DFT results

## ZrCo₂P₂ (space group P3̄m1, trigonal)
MACE-MPA-0 (machine-learned potential) results
remark: without LO-TO splitting
maximum zone-center phonon frequency (no LO-TO splitting): 374 cm-1

## Hf2CSn MAX phase (space group P63/mmc), +6.75% shear strain between [1-100] and [0001]
PET-OMat-S (machine-learned potential) results
remark: without LO-TO splitting
maximum zone-center phonon frequency (no LO-TO splitting): 608 cm-1

## Rb₂K₃AgO₂Te (space group Pmm2, orthorhombic), (100) in-plane biaxial strain of +2%
r2SCAN results
remark: without LO-TO splitting
maximum zone-center phonon frequency (no LO-TO splitting): 515 cm-1

## LaNbS4 (space group P2/c)
PBEsol results
remark: without LO-TO splitting
maximum zone-center phonon frequency (no LO-TO splitting): 416 cm-1

## LaPt₄Zn (space group P6̄m2, hexagonal)
PBEsol results
remark: without LO-TO splitting
maximum zone-center phonon frequency (no LO-TO splitting): 231 cm-1

## YInAl₂N₄ (space group I4̄, tetragonal), (001) in-plane biaxial strain of +3%
PBEsol results
remark: without LO-TO splitting
maximum zone-center phonon frequency (no LO-TO splitting): 666 cm-1

## K₂CaH₃F (space group Immm, orthorhombic), (001) in-plane biaxial strain of +0.5%
PBEsol+D4 results
remark: without LO-TO splitting
maximum zone-center phonon frequency (no LO-TO splitting): 1267 cm-1

## ilmenite NiTiO₃ (space group R3̄, rhombohedral), +4.5% strain applied along the [11̄00] axis
rigid-ion Morse (force field) results
remark: not the ground state; without LO-TO splitting
maximum zone-center phonon frequency (no LO-TO splitting): 794 cm-1
experiment: unstrained NiTiO3 (R-3): highest zone-centre phonon = 705 cm⁻¹ (powder, Raman spectroscopy)

## AcScTeO₆ (space group P312, trigonal), +2% strain applied along the [0001] axis
r2SCAN results
remark: without LO-TO splitting
maximum zone-center phonon frequency (no LO-TO splitting): 692 cm-1

## PdCo2Sn4 (space group R-3m)
PBEsol results
remark: without LO-TO splitting
maximum zone-center phonon frequency (no LO-TO splitting): 216 cm-1

## WIr₂In (space group P4/mmm, tetragonal)
PBEsol results
remark: without LO-TO splitting
maximum zone-center phonon frequency (no LO-TO splitting): 204 cm-1

## Ti4Ga3Hg (space group I4/mmm)
r2SCAN results
remark: without LO-TO splitting
maximum zone-center phonon frequency (no LO-TO splitting): 307 cm-1

## full-Heusler MnCo₂Al, +1.6% equibiaxial strain in (001), other strain components zero
r2SCAN results
remark: without LO-TO splitting
maximum zone-center phonon frequency (no LO-TO splitting): 341 cm-1

## Mg₂Hg₂S₃Se (space group R3m, rhombohedral), (112̄0) in-plane biaxial strain of -3%
r2SCAN results
remark: without LO-TO splitting
maximum zone-center phonon frequency (no LO-TO splitting): 373 cm-1

## YBS₃ (space group C2/m, monoclinic), (001) in-plane biaxial strain of +1.5%
HSE06 results
remark: without LO-TO splitting
maximum zone-center phonon frequency (no LO-TO splitting): 695 cm-1

## N (space group P6₃/mmc, hexagonal)
rVV10 results
remark: without LO-TO splitting
maximum zone-center phonon frequency (no LO-TO splitting): 2414 cm-1
experiment: N2 (Pa-3): highest zone-centre phonon = 2328 cm⁻¹ (Raman)

## Ti3AgN2 (space group P63/mmc)
PBEsol results
remark: without LO-TO splitting
maximum zone-center phonon frequency (no LO-TO splitting): 594 cm-1

## PbWO₄ (space group I4₁/a, tetragonal), keeping the CaWO₄ lattice
HSE06 results
remark: without LO-TO splitting
maximum zone-center phonon frequency (no LO-TO splitting): 969 cm-1
experiment: unstrained PbWO4 (scheelite, I41/a): highest zone-centre phonon = 905 cm⁻¹ (single crystal, Raman, Ag mode)

## NiAg₂Cu₃ (space group P2/m, monoclinic)
SevenNet-l3i5 (machine-learned potential) results
remark: without LO-TO splitting
maximum zone-center phonon frequency (no LO-TO splitting): 237 cm-1

## TaTiNb₄Si₄ (space group P4/m, tetragonal), (001) in-plane biaxial strain of -0.5%
SevenNet-0 (machine-learned potential) results
remark: without LO-TO splitting
maximum zone-center phonon frequency (no LO-TO splitting): 402 cm-1

## NaBaAgHfSe₄ (space group I4̄, tetragonal)
r2SCAN results
remark: without LO-TO splitting
maximum zone-center phonon frequency (no LO-TO splitting): 234 cm-1

## Zr₂Ti₂PbP (space group I4mm, tetragonal)
MACE-MPA-0 (machine-learned potential) results
remark: without LO-TO splitting
maximum zone-center phonon frequency (no LO-TO splitting): 305 cm-1

## RbMgSbI₆ (space group P312, trigonal), pressurized to 8 GPa
r2SCAN results
remark: without LO-TO splitting
maximum zone-center phonon frequency (no LO-TO splitting): 276 cm-1

## HgGa4Bi4Se (space group R3m)
PET-MAD-S 1.6 (machine-learned potential) results
remark: without LO-TO splitting
maximum zone-center phonon frequency (no LO-TO splitting): 231 cm-1

## W₃Al₄ (space group I4/mmm, tetragonal)
SevenNet-0 (machine-learned potential) results
remark: without LO-TO splitting
maximum zone-center phonon frequency (no LO-TO splitting): 281 cm-1

## SrPdPt₂O₆ (space group Cmmm, orthorhombic)
r2SCAN results
remark: without LO-TO splitting
maximum zone-center phonon frequency (no LO-TO splitting): 674 cm-1

## Ti₃MoSi₂ (space group Fmm2, orthorhombic), -1% strain applied along the [010] axis
r2SCAN results
remark: without LO-TO splitting
maximum zone-center phonon frequency (no LO-TO splitting): 459 cm-1

## Ti₂GeC MAX phase (space group P6₃/mmc, hexagonal)
PBEsol results
remark: without LO-TO splitting
maximum zone-center phonon frequency (no LO-TO splitting): 646 cm-1

## BaS3 (space group Aea2)
SOGGA results
remark: without LO-TO splitting
maximum zone-center phonon frequency (no LO-TO splitting): 477 cm-1

## InAl₃P₂SbAs (space group Amm2, orthorhombic)
rVV10 results
remark: without LO-TO splitting
maximum zone-center phonon frequency (no LO-TO splitting): 366 cm-1

## InBP₂ (space group R3m, rhombohedral)
PET-OMAD-S (machine-learned potential) results
remark: without LO-TO splitting
maximum zone-center phonon frequency (no LO-TO splitting): 703 cm-1

## SnTe (space group R3̄m, rhombohedral), (0001) in-plane biaxial strain of +1.5%
optPBE-vdW results
remark: without LO-TO splitting
maximum zone-center phonon frequency (no LO-TO splitting): 155 cm-1